Computed values

monoclinic Ti$_{3}$WGe$_{3}$Si$_{5}$ (space group P2) | DFT-r2SCAN | calculated band-gap energy 0.00 eV
orthorhombic NiSi (space group Pnma), [010]–[100] shear strain: +2.25% | DFT-r2SCAN | DOS near E$_{F}$ (about ±0.2 eV) 0.242 states/eV per atom
GeSi3 (space group P3m1), -1.6% uniaxial strain along [0001] | DFT-PBE | calculated band-gap energy 0.35 eV
KCl | DFT-PBE | calculated band-gap energy 5.08 eV [experimental value: band gap 8.5 eV (rock-salt, approximate)]
trigonal Zn$_{8}$S$_{5}$Se$_{3}$ (space group P3m1), uniaxial [1-100] strain of -2% | DFT-r2SCAN | hole conductivity effective mass (directional harmonic mean) 0.451 m0 | E$_{strain}$ 2.503 meV per atom | σ$_{uniaxial}$ (tensile > 0) -1.856 GPa
tetragonal MgHgCl$_{4}$ (space group P-4m2) | SevenNet-l3i5+D3(BJ) (machine-learned potential) (remark: doubtful: it relaxed to a cell whose proportions differ from the given one's by over 8%) | cell volume per atom 27.5 Å^3/atom
1T-SnS$_{2}$, -2.4% equibiaxial strain in (0001) | PBE+D3(BJ) | ε$_{s}$ 14.3 [experimental value: unstrained SnS2 (P-3m1): static permittivity 6.2 (along c, infrared reflectivity)]
tetragonal HfTa$_{2}$Nb$_{2}$N$_{5}$ (space group I4/mmm) | DFT-PBE | calculated band-gap energy 0.00 eV
cubic Cs$_{2}$PdF$_{6}$ (space group Fm-3m), uniaxial [111] strain of -1% | HSE06@PBE | calculated band-gap energy 4.49 eV
trigonal TlAu$_{3}$O$_{2}$ (space group P-3m1) | MS2 (remark: doubtful: it includes the strain energy of another functional's geometry) | E$_{form}$ 0.14 eV/atom
tetragonal SrCu$_{2}$Ge$_{2}$ (space group I4/mmm) | DFT-PBE | cell volume per atom 19.0 Å^3/atom
rhombohedral MnPbO$_{3}$ (space group R3m), in the MnSnO$_{3}$ lattice | DFT-PBEsol | nearest-neighbor distance averaged over all atoms 1.947 Å | mean distance d$_{avg}$ of the 6 nearest atoms from the Pb site 2.612 Å
orthorhombic Ti$_{2}$TaVS$_{8}$ (space group Cmm2), +1.5% equibiaxial strain in (100) | DFT-PBE | DOS near E$_{F}$ (about ±0.4 eV) 0.445 states/eV per atom | DOS spin polarization near E$_{F}$ 46.73 % | max. atomic spin moment m$_{s}$ 1.115 μB
orthorhombic Ni$_{2}$Si (space group Pnma) | DFT-PBEsol | D$_{calc}$ 7.585 g cm⁻³ | nearest-neighbor distance averaged over all atoms 2.300 Å | lattice constant a 4.916 Å | lattice constant b 3.698 Å | unit cell dimension c 7.007 Å | mean distance d$_{avg}$ of the 13 nearest atoms from the Ni site 2.520 Å [experimental value: density 7.4 g/cm³ (300 K), a = 4.992, b = 3.741, c = 7.061 Å (on the paper's own axes)]
orthorhombic Ta$_{3}$NbRu$_{4}$ (space group Pmmm) | DFT-PBEsol | DOS near E$_{F}$ (about ±0.2 eV) 0.842 states/eV per atom
rhombohedral La1 Rb1 S2 (space group R3̄m, rhombohedral), -1.6% uniaxial strain along [0001] | MACE-MPA-0+D3(BJ) (machine-learned potential) | cell volume per atom 29.8 Å^3/atom [experimental value: unstrained La1 Rb1 S2 (R-3m): volume 30.54 Å³/atom (293 K, diffraction)]